Simulation summary

[the study of adsorption in HSE06 (starting from r2SCAN's structures)] Pt3Ga (101) surface [P4/mbm, #127]: energy of adsorption of CO from the Heyd–Scuseria–Ernzerhof (HSE06) functional = -1.939 eV
[r²SCAN] Zr4Os2N [Fd-3m, #227]: ρ = 10.61 g/cm^3, energy relative to the most stable decomposition products = 32 meV atom⁻¹, atomisation energy per atom = 7.17 eV per atom, Fermi-level density of states = 0.33 per eV per atom
[r²SCAN] SrLa2Ta2N6 [I4/mmm], (103) surface: surface energy = 1.15 J/m2
[HSE] Ba17MnCr12S36 [P1, #1]: formation energy per atom = -1.68 eV per atom
[the study of adsorption in HSE06+D4 (starting from r2SCAN's structures)] AlTi2O5 (110) surface [Cmcm, #63]: H adsorption energy (HSE06+D4) = 0.17 eV
[r2SCAN+rVV10] β-Mg3As2 [P-3m1], no spin: formation energy per atom = -0.76 eV per atom [observed: Mg3As2 (phase not stated): formation enthalpy = -371.5 kJ/mol (298 K)]
[r²SCAN] HfTi2AlN [Cmcm], (010) surface (remark: on (010), O next to Hf and Ti, H to Hf): energy barrier for H2O dissociation from the molecularly adsorbed state (r²SCAN) = 0.00 eV, r2SCAN TS energy for H2O dissociation relative to the gas-phase molecule and clean surface = -0.971 eV
[GGA-PBEsol] Sc16Cu32Ga15N [Im-3m, #229]: atomic volume = 14.1 A^3/atom
[r2SCAN+rVV10] PaMnSi2 [Cmcm, #63]: ρ = 8.45 g/cm^3, energy relative to the most stable decomposition products = 10 meV atom⁻¹, atomisation energy per atom = 5.53 eV per atom, Fermi-level density of states = 0.96 per eV per atom
[r²SCAN] chalcopyrite BeGeAs2: ρ = 4.86 g/cm^3, energy relative to the most stable decomposition products = -66 meV atom⁻¹, atomisation energy per atom = 3.60 eV per atom
[HSE] MgAgAs-type ErPdSb (remark: 4f levels left out): calculated band gap = 0.42 eV [observed: band gap = 0.28 eV (polycrystal, Arrhenius slope of high-temperature resistivity)]
[GGA-PBEsol] V3SiN [Cmcm, #63]: formation energy per atom = -0.94 eV per atom